Calculated properties

At the HSE06 hybrid DFT level, Ca2Zn3S3Te2 (R3m) shows an E_f of -1.2 eV atom⁻¹.
At the r2SCAN meta-GGA level, NaGeP (R3m, no. 160) shows an E_f of -0.4 eV atom⁻¹.
At the HSE06 hybrid DFT level, ZrNb2N (P4/nmm, no. 129) shows an E_f of -0.9 eV atom⁻¹.
At the r2SCAN meta-GGA level, AuAg5Sn6 (P-3m1, no. 164) shows an E_f of 0.0 eV atom⁻¹.
At the DFT (PBEsol) level, TaNi3 (Pm-3m, no. 221) shows an E_f of -0.2 eV atom⁻¹.
According to BEEF-vdW, LaPdPb2 (Cmcm, no. 63) (remark: doubtful: it includes the strain energy of another functional's geometry) has an E_f of -0.4 eV atom⁻¹.
At the AM05 level, Ti4AlC2S (P-6m2) (remark: doubtful: it includes the strain energy of another functional's geometry) shows an E_f of -1.1 eV atom⁻¹.
At the AM05 level, strontia (P6_3/mmc, no. 194) shows an E_f of -2.6 eV atom⁻¹. In experiments on SrO (NaCl type, Fm-3m), the formation enthalpy is -592 kJ/mol (298 K).
At the r²SCAN-L level, TiAg (I4_1/amd, no. 141) shows an E_f of 0.1 eV atom⁻¹. Experiment gives TiAg (P4/nmm) a formation enthalpy of -3.199 kJ/mol (powder, direct synthesis calorimetry).
According to r2SCAN meta-GGA, PbSn4Se5 (C2/m, no. 12) has an E_f of -0.5 eV atom⁻¹.
According to HSE06 hybrid DFT, Rh3Ir5 (I-4m2, no. 119) (remark: doubtful: it includes the strain energy of another functional's geometry) has an E_f of 0.0 eV atom⁻¹.
According to optPBE-vdW, Mg4SSe2Te (C222) (remark: doubtful: it includes the strain energy of another functional's geometry) has an E_f of -1.3 eV atom⁻¹.